Simulation summary

MoIr in R-3m by rSCAN → E<sub>form</sub> -0.12 eV per atom
WMoRuO<sub>9</sub> in P4mm by DFT-LDA (remark: doubtful: it includes the strain energy of another functional's geometry) → E<sub>form</sub> -1.89 eV per atom
ordered RbBr<sub>0.75</sub>Cl<sub>0.25</sub> in Im-3m by DFT-LDA (remark: doubtful: it includes the strain energy of another functional's geometry) → E<sub>form</sub> -2.00 eV per atom
NbMnSi in P-62m by PET-OMat-S (machine-learned potential) → E<sub>form</sub> -0.59 eV per atom
RuNi<sub>3</sub>GeSi<sub>3</sub> in Pm by DFT-LDA → E<sub>form</sub> -0.56 eV per atom
HfCrN2 in P-6m2 by DFT (PBE) → E<sub>form</sub> -0.76 eV per atom
PdFe<sub>2</sub>Co in P3m1 by DFT (PBE) (remark: doubtful: it includes the strain energy of another functional's geometry) → E<sub>form</sub> 0.12 eV per atom
Zr<sub>3</sub>C<sub>2</sub> in P6<sub>3</sub>/mmc by DFT (PBEsol) → E<sub>form</sub> -0.79 eV per atom
Al2NP in R3m by SCAN (remark: doubtful: it includes the strain energy of another functional's geometry) → E<sub>form</sub> -0.84 eV per atom
C15 MgZn<sub>2</sub> in Fd-3m, initial space group R32 by revTPSS (remark: doubtful: it includes the strain energy of another functional's geometry) → E<sub>form</sub> -0.13 eV per atom; vs measured: MgZn2 (P63/mmc): formation enthalpy = -41.4 kJ/mol (298 K, acid solution calorimetry)
NbFeSb in F-43m by r2SCAN meta-GGA → E<sub>form</sub> -0.27 eV per atom
HfNbTi<sub>2</sub>O<sub>8</sub> in Pmmm by optB88-vdW (remark: doubtful: it includes the strain energy of another functional's geometry) → E<sub>form</sub> -3.35 eV per atom
Ti<sub>2</sub>CoCu in P4/mmm by DFT (PBE) → E<sub>form</sub> -0.21 eV per atom
WTa3Se5Te3 in P3m1 by DFT (PBE) (remark: doubtful: it includes the strain energy of another functional's geometry) → E<sub>form</sub> -0.53 eV per atom
GaP in P-6m2 by PET-OMat-S (machine-learned potential) (remark: doubtful: it includes the strain energy of another functional's geometry) → E<sub>form</sub> 0.02 eV per atom; vs measured: GaP (F-43m): formation enthalpy = -100 kJ/mol (298 K, thermochemical tables)
Hf2WMoSi8 in Cmm2 by r2SCAN meta-GGA → E<sub>form</sub> -0.30 eV per atom